Computed values

orthorhombic Cr5Pt3 (#65), Fe_{Pt} (next to 8 Cr and 4 Pt), 1 out of 12 by r2SCAN (remark: doubtful: it includes the strain energy of another functional's geometry) => substitutional energy 2.17 eV
monoclinic Ba2SnSiS6 (#5) by mBJ => harmonic mean of the directional hole effective masses 1.758 m_e, optical transition energy (median) 7.197 eV
In2Ga2ZnCuO8 (Pm) by TM => density of states within about 0.4 eV of the Fermi energy 0.124 states/eV per atom, electron spin polarization in an energy window around E_F -89.65 %, largest on-site spin moment 0.649 μB
CaB2SnO6 (R-3) by WC => enthalpy of formation -2.49 eV atom⁻¹
Li2PbO3, thin (010)-oriented layer, with a thickness of about 14 Å by HSE06 => theoretical minimum vertical band gap 2.514 eV
tetragonal CsRbMg2Sb2 (#99) by r2SCAN => lattice parameter a 4.916 angstrom, lattice parameter c 8.844 angstrom
tetragonal AgCu2Cl4 (#111), V_{Ag}^×, 28-atom host supercell by r²SCAN+rVV10 => density of states within about 0.4 eV of the Fermi energy 0.676 states/eV per atom, electron spin polarization in an energy window around E_F -62.53 %, total magnetic moment per cell 4.986 μB, largest on-site spin moment 0.404 μB
trigonal Sc3N2 (#164), P_{N}, 1 out of 14 by PET-MAD-S 1.6 (machine-learned potential) => substitutional energy 2.63 eV
Y2Te3 (Fddd), (100) surface, 8.6 Å film by HSE06 => IP 5.45 eV
orthorhombic SrMgGe (#62), (100) surface, slab thickness = 15.5 Å by SCAN (remark: doubtful: it includes the strain energy of another functional's geometry) => surface energy σ 1.14 J/m2
PtNi3Si5 (P3m1), Ga substituting for Si (site 5 of 5), 1 in 20 by HSE06 => density of states within about 0.4 eV of the Fermi energy 0.230 states/eV per atom
C14 NbCo2 (P63/mmc) by PBEsol => density of states within about 0.4 eV of the Fermi energy 1.467 states/eV per atom, electron spin polarization in an energy window around E_F -5.49 %, largest on-site spin moment 0.490 μB
SnGeO4 (Pmmm), Sb substituting for Sn (site 2 of 2), 1 in 6 by PBEsol (remark: doubtful) => substitutional energy 1.44 eV
monoclinic Ga3Al2BAs6 (#8) by r2SCAN => enthalpy of formation -0.36 eV atom⁻¹
trigonal Mg2NiO3 (#164) by HISS => theoretical E_g 6.26 eV
cubic Rb3BiS4 (#217) by HSE06 => m_e* 0.73 m_e
Pt4S2Se3Te3 (Pm) by rVV10 => enthalpy of formation -0.35 eV atom⁻¹
hexagonal BaCo2Ga9 (#191), H_{i}^×, 24-atom supercell, referenced to the pure elements by SG4 (remark: doubtful: it includes the strain energy of another functional's geometry) => formation energy E_f 0.36 eV
rhombohedral MgSc2HfO6 (#146), Nb_{Hf}, 1 out of 4 by r2SCAN (remark: doubtful: two programs disagree under PBEsol) => largest on-site spin moment 0.621 μB
monoclinic MgTi2O5 (#15), Bi_{Ti}, 1 out of 12 by r²SCAN50 (remark: doubtful) => theoretical largest E_g near the Fermi energy 3.925 eV; vs observed: undoped MgTi2O5 (alloy, Cmcm): band gap = 3.4 eV
orthorhombic BaCu4Se3 (#63), V_{Ba}^×, 32-atom host supercell by HSE06 => theoretical largest E_g near the Fermi energy 0.968 eV, theoretical HOMO-LUMO energy gap ΔE_HL 0.000 eV
beta-Y2Si2O7 (C2/m), Mo substituting for Y, 1 in 6 by r²SCAN+rVV10 => total magnetic moment per cell 3 μB, largest on-site spin moment 1.980 μB
hexagonal La4MnOS6 (#186), F_{O}, 1 out of 4 by HSE12s (remark: not the ground state; doubtful: the cell isn't fully relaxed) => theoretical largest E_g near the Fermi energy 3.155 eV, theoretical HOMO-LUMO energy gap ΔE_HL 0.000 eV, total magnetic moment per cell 19 μB, largest on-site spin moment 4.600 μB
cubic Mg4SnGeO8 (#216) by HSE06+BSE => real part of the complex refractive index at 589 nm with excitonic effects 1.861